| Formula | Symmetry | Case | Functional | Result | measured |
|---|---|---|---|---|---|
| PdGeSe | No. 198 | - | r²SCAN | ΔH_f -0.41 eV per atom | - |
| La2Mg2Zn2HfWO12 | No. 13 | (110) surface | r²SCAN | E_surf 1.12 J/m^2 | - |
| IrOsSbTeSeS | Pca21 | - | HSE06 | calculated VBM–CBM gap 1.08 eV | - |
| Ni2RuRe3O11F | Amm2 | - | PBE0 | calculated VBM–CBM gap 0.65 eV | - |
| Ti3Hg2C2 | R-3m | (0001) surface | the study of adsorption in HSE06 (starting from r2SCAN's structures) | energy of oxygen adsorption with the Heyd–Scuseria–Ernzerhof (HSE06) functional 2.03 eV | - |
| Na2(BH4)Br | No. 88 | (100) surface | r2SCAN+rVV10 | semilocal ionization energy 6.80 eV; EA (semi-local DFT) 0.65 eV | - |
| Ga2ZrSe2S2 | No. 156 | (0001) surface | r²SCAN | E_surf 0.03 J/m^2 | - |
| BSe (boron monoselenide) | No. 190 | - | r2SCAN+rVV10 | D_calc 4.44 g/cm³; formation energy ΔE_cp relative to the most competing phases 36 meV atom⁻¹; crystal binding energy relative to isolated atoms 4.70 eV per atom | - |
| ScHf2ZrC2N2 | No. 166 | - | r²SCAN | ΔH_f -1.61 eV per atom | - |
| Y7Ga16Bi | No. 191 | - | r²SCAN | ΔH_f -0.63 eV per atom | - |
| Ba2Ag2Te3 | No. 166 | - | r²SCAN | ΔH_f -1.25 eV per atom | - |
| Bi16Te23 | No. 12 | - | PBEsol | bulk modulus 10 GPa | - |
| Sr2SiS4 | P21/m | - | GW (G0W0 from r2SCAN) | calculated VBM–CBM gap 4.83 eV | optical gap = 4.35 eV (roughly, the onset of absorption, at an unstated temperature, by diffuse reflectance, on a powder) |
| ordered Hf0.5Zr0.5O2 | No. 50 | - | HSE06 | calculated smallest valence-to-conduction band separation at the same k-point 6.07 eV; D_calc 8.31 g/cm³; formation energy ΔE_cp relative to the most competing phases 42 meV atom⁻¹ | - |
| CaMgTe2 | No. 166 | - | r2SCAN+rVV10 | formation energy ΔE_cp relative to the most competing phases 34 meV atom⁻¹ | - |
| Rh2HfSn | I4/mmm | - | r²SCAN | D_calc 12.52 g/cm³; formation energy ΔE_cp relative to the most competing phases 3 meV atom⁻¹; crystal binding energy relative to isolated atoms 5.96 eV per atom; electronic density of states at the Fermi level N(E_F) 0.30 per eV per atom | - |
| Pd7Te | Fm-3m | (111) surface | RPBE | ΔE_H (RPBE) -0.42 eV | - |
| ZnAl2GeAs4 | I-4 | - | r2SCAN+rVV10 | bulk modulus 75 GPa | - |
| Cu2Cd5InS8 | P-42m | (110) surface, slab: large | RPBE | energy of adsorption of COOH (GGA-RPBE) -0.82 eV; energy of adsorption of HCOO (GGA-RPBE) -0.19 eV; E_ads(COOH) − E_ads(HCOO) (RPBE) -0.63 eV | - |
| TbCo2P | No. 62 | (021) surface, spin-paired calculation | r²SCAN | E_surf 1.50 J/m^2 | - |
| Y6N5 | C2/m | - | r2SCAN+rVV10 | ΔH_f -1.84 eV per atom | - |
| ordered Ba2.5Sr0.5In2O6 | No. 65 | - | HSE06 | ΔH_f -2.21 eV per atom | - |
| Zr36Ni11N12I | No. 25 | - | r²SCAN | volume 16.4 A^3/atom | - |
| Ta5S8 | No. 12 | - | r2SCAN+rVV10 | exfoliation energy 27.0 meV Å⁻² | - |